Cs2AgAs in Cmcm, neutral Cu interstitial, 32-atom cell / HSE06 / calculated widest gap near the Fermi level 0.740 eV / calculated gap between filled and empty levels 0.000 eV
RbCaH2F in P4/mmm / HSE06 / calculated widest gap near the Fermi level 4.262 eV / calculated gap between filled and empty levels 4.262 eV
orthorhombic CsMnO4 in Pnma, Re substituting for Mn, 1 in 4 / DD-PBE0 / calculated widest gap near the Fermi level 5.785 eV / calculated gap between filled and empty levels 5.785 eV
BN in F-43m, Ga substituting for B, 1 in 27 / evGW0@r2SCAN / calculated widest gap near the Fermi level 5.873 eV / calculated gap between filled and empty levels 5.873 eV; vs experiment: undoped BN (cubic, F-43m): band gap = 6.1 eV
GaCdSbSe in #160, point defect Ag_Cd, 25% Ag / HSE06 / calculated widest gap near the Fermi level 0.785 eV / calculated gap between filled and empty levels 0.000 eV
MgLi2GeS4 in #82, point defect Va_S[0], 32-atom cell / TASK / calculated widest gap near the Fermi level 3.151 eV / calculated gap between filled and empty levels 3.151 eV
γ-YDS, point defect Ti_Y, 1 in 8 / r2SCAN+D3(BJ) / calculated widest gap near the Fermi level 3.256 eV / calculated gap between filled and empty levels 1.065 eV
AlGaBP3 in #156, point defect Ge_B (site 1 of 2), 1 in 6 / r2SCAN / calculated widest gap near the Fermi level 0.306 eV / calculated gap between filled and empty levels 0.000 eV
Cd2MgSTe2 in #8, vanadium atom occupying a Cd lattice site (site 3 of 4), 1 in 12 / PBEsol (remark: doubtful: the moment doesn't fit the electron count, so bands are partly filled on this k-mesh) / calculated widest gap near the Fermi level 0.569 eV / calculated gap between filled and empty levels 0.000 eV
BiLaO4 in #14, point defect S_O (site 4 of 4), 1 in 16 / SG4 / calculated widest gap near the Fermi level 2.240 eV / calculated gap between filled and empty levels 0.759 eV
beta-HgS in F-43m, Zn substituting for Hg, 3.7% Zn / r2SCAN0 (remark: doubtful: differences from other cells or methods may come from unequal k-meshes, smearings or other settings) / calculated widest gap near the Fermi level 1.420 eV / calculated gap between filled and empty levels 1.420 eV; vs experiment: HgS (F-43m): optical gap = 0.54 eV (film, absorption edge from transmission and reflection)
rock-salt baria, point defect Ce_Ba, 25% Ce / r2SCAN+SOC (remark: doubtful: the moment doesn't fit the electron count, so bands are partly filled on this k-mesh) / calculated widest gap near the Fermi level 2.195 eV / calculated gap between filled and empty levels 0.000 eV; vs experiment: undoped BaO (rocksalt, Fm-3m): band gap = 4.0 eV
Cu4Tl3NaTe2O12 in #12, point defect Zn_Tl (site 2 of 2), 1 in 6 / HSEsol (remark: not the ground state) / calculated widest gap near the Fermi level 2.442 eV / calculated gap between filled and empty levels 0.041 eV / net spin moment of the cell 7 μB / largest spin moment on one atom 0.721 μB
AlAgGeSe4 in #82, point defect Cl_Se, 1 in 20 / DD-RSH-CAM / calculated widest gap near the Fermi level 1.359 eV / calculated gap between filled and empty levels 1.359 eV / net spin moment of the cell 1 μB / largest spin moment on one atom 0.246 μB; vs experiment: undoped AlAgGeSe4 (phase not stated): optical gap = 2.02 eV (298 K)
ordered MoS1.5Se0.5 in #187, point defect Va_S[0] (site 3 of 3), 36-atom cell / HSE06 / calculated widest gap near the Fermi level 0.625 eV / calculated gap between filled and empty levels 0.625 eV; vs experiment: MoS1.5Se0.5 (alloy, P63/mmc): optical gap = 1.79 eV (1 layer, photoluminescence)
strontium metasilicate in #221, point defect Te_Si, 1 in 8 / HSE06 / calculated widest gap near the Fermi level 5.061 eV / calculated gap between filled and empty levels 5.061 eV
Gd2BaO4 in #227 / HSE06 / calculated widest gap near the Fermi level 4.480 eV / calculated gap between filled and empty levels 4.480 eV / largest spin moment on one atom 6.840 μB
H2Pb3O3I2 in #2, point defect Va_I[0] (1-fold site), 40-atom cell / DD-RSH-CAM / calculated widest gap near the Fermi level 2.015 eV / calculated gap between filled and empty levels 1.328 eV / net spin moment of the cell 1 μB / largest spin moment on one atom 0.133 μB
wolframite-type scandium orthotantalate, point defect Ir_Sc, 1 in 8 / SCAN0 / calculated widest gap near the Fermi level 4.567 eV / calculated gap between filled and empty levels 4.567 eV
orthorhombic barium metasilicate, point defect Ga_Si, 1 in 8 / r2SCAN / calculated widest gap near the Fermi level 4.775 eV / calculated gap between filled and empty levels 0.221 eV
Y2ScAlO6 in C2/m, Cl substituting for O (3-fold site), 1 in 36 / r2SCAN+D3(BJ)-ATM / calculated widest gap near the Fermi level 3.941 eV / calculated gap between filled and empty levels 0.748 eV
rhombohedral TaBiBa2O6, point defect Ir_Ta, 1 in 4 / GAM / calculated widest gap near the Fermi level 1.309 eV / calculated gap between filled and empty levels 0.024 eV; vs experiment: TaBiBa2O6 (R-3): band gap = 3.2 eV (film, 40 nm, optical absorption)
MgSr2BaSi2O8 in #164, point defect In_Si, 1 in 6 / HSE06 / calculated widest gap near the Fermi level 2.934 eV / calculated gap between filled and empty levels 2.438 eV / net spin moment of the cell 1 μB / largest spin moment on one atom 0.557 μB
SnTi2Pb3O9 in #25, point defect Pb_Ti[0], 30-atom cell / HSE06 / calculated widest gap near the Fermi level 3.128 eV / calculated gap between filled and empty levels 3.128 eV